{"compound": "CrB-type HfAl", "system": "(021) surface", "method": "DFT-r2SCAN", "surface energy σ [J m⁻²]": 1.98}
{"compound": "AgCuHgGeS₄", "space_group": "I4̄", "method": "DFT-r2SCAN", "remark": "no self-trapped carrier was found", "self-trapped hole (STH) binding energy [eV]": 0.00}
{"compound": "Cs₆CdSe₄", "space_group": "P6₃mc", "method": "DFT-r2SCAN", "ΔEf [eV atom⁻¹]": -1.28}
{"compound": "Ba₂₄Sr₁₁GaO₃₆", "space_group": "Pm", "method": "r2SCAN0", "ΔEf [eV atom⁻¹]": -2.75}
{"compound": "thortveitite-type scandium pyrogermanate", "method": "an optimally tuned hybrid with spin-orbit coupling", "theoretical electronic band gap [eV]": 7.61}
{"compound": "Ca₂HgN₂", "space_group": "I4/mmm", "method": "DFT-HSE06", "theoretical electronic band gap [eV]": 0.67}
{"compound": "chalcopyrite BeGeP₂", "method": "DFT-r2SCAN", "calculated density [g/cc]": 3.40, "decomposition energy ΔEd (compound minus competing phases) [meV atom⁻¹]": -40, "cohesive energy per atom [eV atom⁻¹]": 3.95}
{"compound": "hexagonal lanthanum oxide", "space_group": "P3̄m1", "system": "(011̄1) surface", "measured": "La2O3 (P-3m1): electron affinity = 1.9 eV", "method": "HSE06, as a correction to r2SCAN", "EA (HSE06) [eV]": 0.63, "HSE06 ionization potential [eV]": 5.91}
{"compound": "CsTlF₄", "space_group": "Pbcm", "system": "cobalt-on-thallium substitution (CoTl)", "method": "the study of a defect (r2SCAN, along one configuration coordinate)", "full width at half maximum of the defect emission at 300 K [eV]": 0.59, "Huang–Rhys parameter S of the defect center": 17.5}
{"compound": "scheelite-type silver pertechnetate", "space_group": "I4₁/a", "system": "(112) surface", "method": "DFT-r2SCAN", "surface energy σ [J m⁻²]": 0.24}
{"compound": "Li₄Mn₃V₃Sb₂O₁₆", "space_group": "P1", "method": "r2SCAN+U", "remark": "the magnetic order is undecided", "net magnetization [μB per atom]": 0.21}
{"compound": "SrCu₂SiSe₄", "space_group": "I222", "system": "(010) surface", "method": "DFT-r2SCAN", "surface energy σ [J m⁻²]": 0.24}
{"compound": "Hf2In", "space_group": "I4/mcm", "method": "DFT-r2SCAN", "ΔEf [eV atom⁻¹]": -0.11}
{"compound": "Sr2ZnSi2O7", "space_group": "P-421m", "system": "neutral Si vacancy, Si-rich", "method": "DFT-r2SCAN", "formation enthalpy [eV]": 12.45}
{"compound": "Ba2Si5N8", "space_group": "Pmn21", "system": "(100) surface", "method": "DFT-r2SCAN", "VBM depth below vacuum [eV]": 5.03}
{"compound": "Sc₁₀Ga₃Sb₃", "space_group": "Pmm2", "method": "DFT-r2SCAN", "shear modulus G [GPa]": 59, "E-modulus [GPa]": 142}
{"compound": "stannite copper zinc silicon selenide", "method": "r2SCAN+rVV10", "average volume per atom [Å^3/atom]": 20.8}
{"compound": "CrO(PO₄)", "space_group": "P4/n", "method": "r2SCAN+rVV10", "E_exf [meV Å⁻²]": 24.8, "E_exf (no vdW term) [meV Å⁻²]": 6.36}
{"compound": "L13 Pt₃Cu", "method": "DFT-r2SCAN", "average volume per atom [Å^3/atom]": 14.5}
{"compound": "half-Heusler TmNiSb", "method": "DFT-r2SCAN", "B0 [GPa]": 105}
{"compound": "Pd₆Al", "space_group": "R3̄m", "system": "(0001) surface", "method": "DFT-r2SCAN", "surface energy σ [J m⁻²]": 1.56}
{"compound": "CaHf₂Ir₃", "space_group": "P4/mmm", "method": "DFT-r2SCAN", "calculated density [g/cc]": 14.64, "decomposition energy ΔEd (compound minus competing phases) [meV atom⁻¹]": -3, "cohesive energy per atom [eV atom⁻¹]": 6.90, "D(EF) [per eV per atom]": 0.42}
{"compound": "RbSbSe₂", "space_group": "P1̄", "method": "DFT-HSE06", "theoretical minimum vertical gap between the valence and conduction bands [eV]": 2.28}
{"compound": "NaTmS₂", "space_group": "R3̄m", "method": "DFT-HSE06", "remark": "4f levels left out", "theoretical electronic band gap [eV]": 3.23}
{"compound": "Ta₂Pt₃S₈", "space_group": "Pbam", "method": "DFT-r2SCAN", "B0 [GPa]": 34}
{"compound": "Ba₂WO₅", "space_group": "Pnma", "measured": "band gap = 3.9 eV (powder, UV-vis diffuse reflectance)", "method": "DFT-HSE06", "theoretical minimum vertical gap between the valence and conduction bands [eV]": 4.32, "theoretical band gap with SOC [eV]": 4.25}
{"compound": "La3SiCl3", "space_group": "I4132", "method": "r2SCAN+rVV10", "shear modulus G [GPa]": 19, "E-modulus [GPa]": 48}
{"compound": "BaCu2SnSe4", "space_group": "Ama2", "measured": "density = 5.555 g/cm³ (orthorhombic, X-ray density)", "method": "r2SCAN+rVV10", "calculated density [g/cc]": 5.55, "decomposition energy ΔEd (compound minus competing phases) [meV atom⁻¹]": 4, "cohesive energy per atom [eV atom⁻¹]": 3.95}
{"compound": "Mg₂CdS₃", "space_group": "Cmc2₁", "system": "(110) surface", "method": "DFT-r2SCAN", "surface energy σ [J m⁻²]": 0.55}
{"compound": "V₃Se₄", "space_group": "C2/m", "method": "r2SCAN+rVV10", "calculated density [g/cc]": 5.83, "decomposition energy ΔEd (compound minus competing phases) [meV atom⁻¹]": -34, "cohesive energy per atom [eV atom⁻¹]": 4.71, "D(EF) [per eV per atom]": 0.10}
{"compound": "M'-yttrium tantalate", "system": "iron-on-tantalum substitution (FeTa)", "method": "r2SCAN, against HSE06's band edges", "donor depth below Ec [eV]": 4.83, "acceptor CTL w.r.t. VBM [eV]": 2.08, "energy separation between the deepest defect level and the nearest band edge [eV]": 2.53}
{"compound": "zircon lutetium orthovanadate", "system": "(100) surface", "method": "band alignment (HSE06, as a correction to r2SCAN)", "E_CBM − E_CBM(GaN) at the HSE06 level [eV]": -1.05, "HSE06 hole injection barrier from GaN [eV]": 2.44, "HSE06 barrier min(Φe, Φh) for injection from GaN at the most stable surface [eV]": -1.05}